Calculated properties

bismuth oxytelluride (I4/mmm, No. 139), (1 0 1) surface, film 3.8 angstroms in thickness | PBEsol+D3(BJ) | E_vac − E_CBM 3.54 eV
platinum disulfide (P3̄m1, No. 164), atomically thin sheet, 2 ML | HSEsol | E_vac − E_CBM 4.68 eV
ordered AlP₀.₅As₀.₅ (R3m, No. 160), (112̄0) surface, film 7.9 angstroms in thickness | RPBE | E_vac − E_CBM 4.22 eV
Ta₂Mo₂O₁₁ (R3̄m, No. 166), atomically thin sheet, 2 ML | PBE+D3(BJ) | E_vac − E_CBM 5.97 eV
Ge3Si (P63mc), (10-10) surface, 13.7 Å film, hydrogen-capped | DFT-PBEsol | E_vac − E_CBM 3.76 eV
NaLiNb₂Br₁₂ (Pc, No. 7), atomically thin sheet, 1 monolayer | DFT-PBE | E_vac − E_CBM 5.22 eV
WMoS₂Se₂ (Cm, No. 8), atomically thin sheet, 2 ML | DFT-PBE (remark: doubtful) | E_vac − E_CBM 4.07 eV
PbCdS2 (R-3m), (11-20) surface, 8.0 Å film | HSE06@PBE | E_vac − E_CBM 3.30 eV
wurtzite InSb (P63mc), (10-10) surface, 8.0 Å film | HSE06+D3(BJ) | E_vac − E_CBM 3.67 eV; vs experiment: InSb (F-43m): electron affinity 4.59 eV (300 K)
In₂Ga₂PAs₃ (R3m, No. 160), (112̄0) surface, film 4.1 angstroms in thickness | DFT (LDA) | E_vac − E_CBM 3.91 eV
cesium strontium bromide (Pnma, No. 62), (0 0 1) surface, film 8.1 angstroms in thickness | DFT-PBEsol | E_vac − E_CBM 2.21 eV
ordered InSe₀.₅S₀.₅ (P6₃mc, No. 186), atomically thin sheet, 3 ML | optB88-vdW (remark: doubtful) | E_vac − E_CBM 5.37 eV
zinc metasilicate (C2/m, No. 12), (0 0 1) surface, film 11.0 angstroms in thickness | DFT-PBEsol | E_vac − E_CBM 4.78 eV
ordered W₀.₅Mo₀.₅Te₂ (Cm, No. 8), atomically thin sheet, 1 monolayer | optB88-vdW | E_vac − E_CBM 3.02 eV
boron nitride, atomically thin sheet | HSEsol | E_vac − E_CBM 0.92 eV
magnesium oxide (Fm3̄m, No. 225), (0 0 1) surface, film 8.3 angstroms in thickness | PW91 | E_vac − E_CBM 1.73 eV; vs experiment: MgO (Fm-3m): electron affinity 1 eV
ilmenite sodium antimonate, (112̄0) surface, film 10.7 angstroms in thickness | DFT-PBEsol | E_vac − E_CBM 4.91 eV
ordered Ge₀.₅Si₀.₅O₂ (P4̄2₁m, No. 113), (1 0 0) surface, film 8.7 angstroms in thickness | PBEsol+D3(BJ) | E_vac − E_CBM 5.63 eV
BiIr2NbS8, sheet | DFT-PBEsol (remark: doubtful) | E_vac − E_CBM 5.62 eV
SrZn2Sb2 (P-3m1), (11-20) surface, 9.0 Å film | DFT-r2SCAN | E_vac − E_CBM 2.94 eV
YAlN₂ (R3̄m, No. 166), (112̄0) surface, film 9.6 angstroms in thickness | DFT-PBEsol | E_vac − E_CBM 1.95 eV
Pb₂Be₂MgS₅ (C2/m, No. 12), (1 0 0) surface, film 6.4 angstroms in thickness | DFT-r2SCAN | E_vac − E_CBM 4.56 eV
ordered Sn₀.₅Ge₀.₅ (Pmma, No. 51), (0 0 1) surface, 6.2 Å film with H-terminated surfaces | DFT-PBE | E_vac − E_CBM 4.21 eV
MgCO3 (Pnma), (110) surface, 4.7 Å film | DFT-PBE | E_vac − E_CBM 2.67 eV
GeSb₂SeTe₃, neutral tellurium vacancy defect (next to 3 Ge and 3 Sb) in a sheet, 28-atom host supercell | DFT-PBEsol (remark: doubtful) | E_vac − E_CBM 4.73 eV
c-silicon, (0 0 1) surface, 9.6 Å film with H-terminated surfaces | AM05 | E_vac − E_CBM 3.76 eV
alpha-GeTe (R3m), (11-20) surface, 10.4 Å film | HSE06@PBE | E_vac − E_CBM 4.00 eV; vs experiment: GeTe (R3m): electron affinity 4.2 eV (2e+20 carriers per cm³, from Al-Al2O3-GeTe junction, tunnelling)
Ga₂AlSb₃ (P3m1, No. 156), (112̄0) surface, film 4.4 angstroms in thickness | DFT-PBE | E_vac − E_CBM 3.83 eV
orthorhombic germanium monosulfide, atomically thin sheet, 1 monolayer | rVV10 | E_vac − E_CBM 3.37 eV; vs experiment: GeS (Pnma): electron affinity 4.11 eV (photoemission ionisation energy minus band gap)
gamma-SnF2 (P41212), (001) surface, 10.2 Å film | DFT (LDA) | E_vac − E_CBM 2.92 eV
magnesium tungstate (I4₁/amd, No. 141), (1 1 0) surface, film 4.8 angstroms in thickness | PBE0@PBE | E_vac − E_CBM 3.00 eV
ordered GaSe₀.₅S₀.₅ (Pmn2₁, No. 31), (1 0 0) surface, film 9.3 angstroms in thickness | DFT-r2SCAN | E_vac − E_CBM 4.04 eV